Calculated properties

DFT-PBEsol run on Mg2LaTaO6 [#148] finished: atomic volume = 12.8 Å^3/atom
MS-PBEl run on iron monoboride [#187] finished: atomic volume = 8.0 Å^3/atom [experimental value: FeB (Pnma): volume = 8.23 Å³/atom (300 K, diffraction)]
PET-OMat-S (machine-learned potential) run on Pt2Ni2CuRu3 [#69] finished: atomic volume = 13.4 Å^3/atom
PET-MAD-S 1.6 (machine-learned potential) run on Ba2MgCrO6 [#225] finished: atomic volume = 12.5 Å^3/atom
PET-OMAD-S (machine-learned potential) run on Sc4Ni3PtSb4 [#215] finished: atomic volume = 19.0 Å^3/atom
HSE12 run on In3GaS3Se3 [R3], -1% biaxial strain in the (0001) plane finished: atomic volume = 22.4 Å^3/atom
DFT (LDA) run on HfTiCu [#123] finished: atomic volume = 15.9 Å^3/atom
DFT-r2SCAN run on Mg2PdIn [#123] finished: atomic volume = 18.5 Å^3/atom
DFT-PBEsol run on MgZrCuZn [#216] finished: atomic volume = 16.3 Å^3/atom
DFT (LDA) run on Ca4Pd [#221] finished: atomic volume = 33.7 Å^3/atom
DFT-PBEsol run on TaTiSi [#139] finished: atomic volume = 15.3 Å^3/atom
DFT (LDA) run on BaPdGe3 [I4mm], -1% uniaxial strain along [110] finished: atomic volume = 20.6 Å^3/atom
DFT-PBEsol run on NbTi3Sb2P2 [#156], uniaxially strained by +1.5% along [0001] finished: atomic volume = 17.7 Å^3/atom
r²SCANh run on Ag2MnSnS4 [I-42m] finished: atomic volume = 20.5 Å^3/atom
rVV10 run on bismuth(III) telluride [#12] finished: atomic volume = 35.8 Å^3/atom [experimental value: Bi2Te3 (R-3m): volume = 33.95 Å³/atom (diffraction)]
PET-MAD-S 1.6 (machine-learned potential) run on KZrF5 [#71], under biaxial strain of -0.5% in the (001) plane finished: atomic volume = 19.9 Å^3/atom [experimental value: unstrained KZrF5 (P-1): volume = 13.64 Å³/atom (293 K, diffraction)]